Calculated properties

We ran r2SCAN+rVV10 on KSbP2Se6 [P21, #4] and found that its average volume per atom is 27.4 Å^3/atom. Measurements on it find a volume of 27.52 Å³/atom (diffraction).
When PbAs2O6 [P-31m, #162] is calculated with DFT (r2SCAN), the average volume per atom is 12.7 Å^3/atom.
When SnPd3Sr3 [Cmcm, #63] is calculated with r2SCAN+rVV10, the average volume per atom is 25.9 Å^3/atom.
We ran DFT (r2SCAN) on GaNi2Er6 [Immm, #71] and found that its average volume per atom is 23.4 Å^3/atom.